DFT results

We ran LDA on β-cristobalite silica in I-42d (+1.6% biaxial strain in the (001) plane, other dimensions held) and found that its theoretical VBM–CBM gap is 5.7 eV. When unstrained SiO2 (phase not stated) is measured, the band gap is 9.0 eV (300 K). We ran LDA on B2NP in Pmc21 and found that its theoretical VBM–CBM gap is 1.0 eV. We ran HSE06 on tetragonal GaLa3O in P4/mmm and found that its theoretical VBM–CBM gap is 0.0 eV. We ran DD-RSH-CAM on CuAu-ordered In0.5Ga0.5P in P-4m2 and found that its theoretical VBM–CBM gap is 1.7 eV. When In0.5Ga0.5P (alloy, F-43m) is measured, the band gap is 1.9 eV (298 K, direct, random alloy (disordered Ga/In)). We ran WC on In5Ga2P5As2 in R3m (at 3 GPa) and found that its theoretical VBM–CBM gap is 0.3 eV. When monoclinic AlGa4InNSb5 in Cm is calculated with LAK, the theoretical VBM–CBM gap is 0.0 eV. When trigonal N2RuTa in P321 is calculated with r2SCAN+SOC, the theoretical VBM–CBM gap is 0.0 eV. We ran HISS on hexagonal ordered CuGa0.5Al0.5O2 in P-6m2 and found that its theoretical VBM–CBM gap is 3.7 eV. When CuGa0.5Al0.5O2 (alloy, R-3m) is measured, the band gap is 2.84 eV (optical absorption).